Computed values

compound & symmetry & system & functional & remark & result & expt. \\
\hline
MgHgZnTe3 & Imm2 & - & MACE-MPA-0 (machine-learned potential) & - & atomic volume 33.8 Å3/atom & - \\
ordered In$_{0.5}$Al$_{0.5}$P$_{0.5}$Sb$_{0.5}$ & #156 & neutral Sb vacancy ($\mathrm{V_{Sb}}$), 36-atom simulation cell, with respect to the elemental phases & PBE & doubtful: it includes the strain energy of another functional's geometry & E$_{f}$ 2.70 eV & - \\
ordered InSe$_{0.75}$S$_{0.25}$ & #6 & two-dimensional crystal, 1 ML & PBEsol+D3(BJ) & doubtful: it includes the strain energy of another functional's geometry & ΔH$_{f}$ -0.40 eV/atom & - \\
GaSbSe$_{2}$Te & #160 & - & MACE-MPA-0+D3(BJ) (machine-learned potential) & - & ΔH$_{f}$ -0.31 eV/atom & - \\
GeSb$_{2}$Se$_{4}$ & - & As incorporated on the Se sublattice ($\mathrm{As_{Se}}$) (next to 3 Ge) in a sheet, substituted fraction x = 1/16 & PBEsol & doubtful: the moment doesn't fit the electron count, so bands are partly filled on this k-mesh & total spin moment per cell 0.556 μ_B; highest spin moment of any atom 0.073 μ_B & - \\
nickel silicide (NiSi) & - & (001)-oriented slab, ~11 Å thick, outermost Ni replaced by Pd & PBEsol & - & density of states within about 0.2 eV of the Fermi energy 0.319 states/eV per atom & - \\
lithium zinc antimonide (LiZnSb) & #186 & (11$\bar{2}$0) face, thickness t = 4.3 Å & LDA & - & electron affinity χ 3.54 eV & - \\
PdNiSi2 & P21 & (100) surface, 13.6 Å film & PBE & - & electron work function 4.80 eV & - \\
YRh2 & Fd-3m & neutral H interstitial, 24-atom cell, Y-rich & PBEsol & - & E$_{f}$ 0.06 eV & - \\
ordered Ga$_{0.5}$Al$_{0.5}$P & #156 & - & PBE & doubtful: it includes the strain energy of another functional's geometry & ΔH$_{f}$ -0.54 eV/atom & - \\
pyrite PdSe$_{2}$(010) surface & - & thickness t = 12.5 Å & r2SCAN & doubtful & density of states within about 0.2 eV of the Fermi energy 0.454 states/eV per atom & - \\
CuZn2GaS4 & I-42m & Sn substituting for Ga, 1 in 4 & PBEsol & - & substitutional energy 1.80 eV & - \\
cubic Heusler Mn$_{3}$Ge(110) surface & - & thickness t = 8.0 Å & PBEsol & - & density of states within about 0.2 eV of the Fermi energy 1.054 states/eV per atom; spin polarization P close to the Fermi level 7.66 %; highest spin moment of any atom 2.086 μ_B & - \\
rhombohedral graphite (C) & #166 & two-dimensional crystal, 3 monolayers & HSE06 & doubtful: the step to a band edge, which was taken from another method's bands, may not hold here & electron work function 4.36 eV & C (P63/mmc): work function = 4.8 eV (film, 7 layers, Kelvin probe force microscopy in ultra-high vacuum) \\
BaSrF2I2 & R-3m & (11-20) surface, 8.5 Å film & PBE & - & ionization potential (IP) 5.63 eV & - \\
WMo3N4 & P-6m2 & - & RPBE & - & density of states within about 0.4 eV of the Fermi energy 0.425 states/eV per atom & - \\